formula	space group	system	method	remark	calculated energy gap [eV]	observed
F6 In2 Rb1 Y1	#146	-	HSE06 hybrid DFT	doubtful	4.37	-
K1 S1	#187	-	r2SCAN meta-GGA	-	1.71	-
Al2 As2 Ga1 P1	#44	-	DFT (PBEsol)	-	1.33	-
Li1 Nb1 O3	#99	-	vdW-DF-cx	-	1.73	Li1 Nb1 O3 (ferroelectric, R3c): optical gap = 3.78 eV (direct, optical absorption)
Bi4 Se7 Sn1	#164	-	HSE06 hybrid DFT	-	0.73	-
Al4 In1 N3 P2	#160	-	r²SCAN+D3(BJ)-ATM	-	0.00	-
Mg2 S1 Te6 Zn5	#160	-	r²SCANh	-	1.51	-
pyrite PtN2	-	-	LMBJ	-	1.79	-
Cu2 Ni1 Sn2	#187	-	HSE12	-	0.00	-
Mo1 N2 V1	#174	-	HSE06 hybrid DFT	-	0.00	-
Al2 Co2 Ge1	#164	-	DFT-LDA	-	0.00	-
Ge2 Hf1 O8 Sn1	#10	-	HSE06 hybrid DFT	-	3.26	-
As1 Au2	#225	-	r2SCAN meta-GGA	-	0.00	-
Se5 Sn7 Te2	#166	at the lattice parameters of Pb7Se5Te2	r2SCAN meta-GGA	doubtful: the gap is so narrow that the bands may be crossed or inverted	0.02	-
I2 K1	#12	-	DFT (PBEsol)	-	1.75	-
CoNiGe2Si2	R-3m	-	HISS	-	0.00	-
Be2 Hg1 Te4 Zn1	#8	-	r2SCAN meta-GGA	-	1.37	-
Al1 In5 N6	#115	-	optB86b-vdW	-	0.00	-
Ge2 Mo1 Si2 W1	#65	-	HISS	-	0.00	-
Gd1 Mg1 Pt2 Sc2	#12	-	r2SCAN meta-GGA	-	0.00	-
Cd3 Mg1	#221	at the lattice parameters of MgIn3	SCAN	-	0.00	unstrained Cd3 Mg1 (DO_19, P63/mmc): band gap = 0 eV (a metal, no gap)
Ba2LuZrO6	C2/m	-	HSE06 hybrid DFT	-	0.00	-
LaMn2Ge2N	Cmmm	+2% biaxial strain in the (001) plane, other dimensions held	HSE06 hybrid DFT	-	0.00	-
O1 S3 Sr4	#12	-	vdW-DF-cx	-	2.11	-
Bi1 Ga4 N1 P2	#160	-	rMS-RPBEl	-	0.00	-
Cu1 Mg1 P1	#129	-	HSE06 hybrid DFT	-	0.67	-
Mg2Pb2SeTe3	P-4m2	-	HSE06 hybrid DFT	-	1.56	-
Ca2 Hg1 Se4 Zn1	#160	at the lattice parameters of Ca2HgZnS4	DD-r²SCANH	-	2.22	-
Ba1 Br1 F1	#62	-	r²SCAN+D3(BJ)	-	5.56	Ba1 Br1 F1 (P4/nmm): optical gap = 7.6 eV (excitation spectrum threshold)
Be1 Hg1 S2	#115	-0.75% strain applied along the [001] axis	DD-RSH-CAM	-	2.32	-
Bi2 S1 Se1 Te1	#10	-	HSE06 hybrid DFT	-	0.69	-
Ba1 Ga3 In1	#107	-	HSE06 hybrid DFT	-	0.00	-